Computed values

Task: estimate the DFT-r2SCAN result for tetragonal AgSr5 (space group P4/mmm) (+1% (100) biaxial strain).
Answer: lattice constant c 16.86 Å, density 3.195 g/cm³, mean distance to the nearest neighbour 3.761 Å, shortest distance from Sr to its first shell of neighbours 3.446 Å, longest distance from Sr to its first shell of neighbours 4.395 Å and strain normal to the (100) plane -0.334 %

Task: estimate the r2SCAN+D3(BJ) result for 2H-TaSe2 (space group P6_3/mmc) (uniaxial strain ε = +2.4% along [1-100]).
Answer: lattice constant c 12.95 Å, density 8.311 g/cm³, mean distance to the nearest neighbour 2.591 Å, shortest distance from Se to its first shell of neighbours 2.591 Å, longest distance from Se to its first shell of neighbours 2.614 Å and mean transverse strain -0.482 %
When unstrained TaSe2 (2H, P63/mmc) is measured, the density is 8.66 g/cm³. When unstrained TaSe2 (P63/mmc) is measured, a = 3.437, c = 12.8 Å (powder XRD).

Q: What does DFT-r2SCAN give for rhombohedral Zn3Mg2SSe4 (space group R3m) (+3% (10-10) biaxial strain)?
A: The lattice constant c is 51.27 Å, the density is 4.072 g/cm³, the mean distance to the nearest neighbour is 2.468 Å, the shortest distance from Zn to its first shell of neighbours is 2.366 Å, the longest distance from Zn to its first shell of neighbours is 2.505 Å and the strain normal to the (10-10) plane is -2.495 %.

Q: What does DFT-r2SCAN give for rhombohedral GaHf2N (space group R-3m) (uniaxial strain ε = -1.5% along [11-20])?
A: The lattice constant c is 20.84 Å, the density is 12.06 g/cm³, the mean distance to the nearest neighbour is 2.383 Å, the shortest distance from N to its first shell of neighbours is 2.223 Å, the longest distance from N to its first shell of neighbours is 2.242 Å and the mean transverse strain is 0.404 %.

Task: estimate the DFT-r2SCAN result for gamma-MoC (space group P-6m2) (uniaxial strain ε = -1% along [1-100]).
Answer: lattice constant c 2.822 Å, density 8.722 g/cm³, mean distance to the nearest neighbour 2.185 Å, shortest distance from C to its first shell of neighbours 2.185 Å, longest distance from C to its first shell of neighbours 2.192 Å and mean transverse strain 0.210 %
When unstrained MoC (hexagonal, P-6m2) is measured, a = 2.901, c = 2.786 Å (diffraction database reference). When unstrained MoC (γ, hexagonal, P-6m2) is measured, the density is 8.65 g/cm³.

Q: What does DFT-r2SCAN give for tetragonal AlNi12P3 (space group P4/mmm) (+1.6% (100) biaxial strain)?
A: The lattice constant c is 14.11 Å, the density is 8.059 g/cm³, the mean distance to the nearest neighbour is 2.408 Å, the shortest distance from Ni to its first shell of neighbours is 2.344 Å, the longest distance from Ni to its first shell of neighbours is 2.573 Å and the strain normal to the (100) plane is -1.766 %.

Q: What does DFT-HSE06 give for β-BeO (+2% (100) biaxial strain)?
A: The lattice constant c is 2.733 Å, the density is 2.855 g/cm³, the mean distance to the nearest neighbour is 1.633 Å, the shortest distance from O to its first shell of neighbours is 1.633 Å, the longest distance from O to its first shell of neighbours is 1.689 Å and the strain normal to the (100) plane is -1.380 %.
As measured, unstrained BeO (beta, tetragonal, P42/mnm) has a density of 2.69 g/cm³. As measured, unstrained BeO (β, P42/mnm) has a = 4.75, c = 2.74 Å.

Q: What does r2SCAN+D3(BJ) give for monoclinic C21H12OSe2 (space group P2/c) (remark: doubtful: two programs disagree under rVV10)?
A: The lattice constant c is 7.450 Å.

Task: estimate the DFT-HSE06 result for KBa2O6I (space group R-3) (-0.8% uniaxial strain along [11-20]) (remark: doubtful: the cells may differ in a second way, such as a distortion that only some of them made, so their differences needn't come from the stated change).
Answer: lattice constant c 14.63 Å, shortest distance from Ba to its first shell of neighbours 2.695 Å, longest distance from Ba to its first shell of neighbours 3.373 Å and mean transverse strain 0.438 %

Task: estimate the DFT-HSE06 result for tetragonal AgLa5S8 (space group I-4) (-0.8% (100) biaxial strain).
Answer: lattice constant c 8.675 Å, density 5.404 g/cm³, mean distance to the nearest neighbour 2.858 Å, shortest distance from La to its first shell of neighbours 2.856 Å, longest distance from La to its first shell of neighbours 3.211 Å and strain normal to the (100) plane 0.622 %

Task: estimate the DFT-PBEsol result for A-type Tb2O3 (-1% (0001) biaxial strain) (remark: doubtful: the cells may be in different spin or electronic states, so their differences needn't come from the stated change).
Answer: lattice constant c 5.861 Å, density 9.075 g/cm³, mean distance to the nearest neighbour 2.263 Å, longest distance from Tb to its first shell of neighbours 2.549 Å and strain normal to the (0001) plane 1.657 %
Experimentally, unstrained Tb2O3 (Ia-3) has a density of 7.87 g/cm³.

Q: What does DFT-r2SCAN give for 211 MAX phase AlV2C (+0.75% (10-10) biaxial strain)?
A: The lattice constant c is 13.22 Å, the density is 4.891 g/cm³, the mean distance to the nearest neighbour is 2.193 Å, the shortest distance from V to its first shell of neighbours is 2.011 Å, the longest distance from V to its first shell of neighbours is 2.020 Å and the strain normal to the (10-10) plane is -0.412 %.
Measurements on unstrained AlV2C (P63/mmc) find a = 2.911, c = 13.101 Å (single crystal, single-crystal X-ray diffraction) and a density of 4.87 g/cm³ (theoretical density from lattice parameters).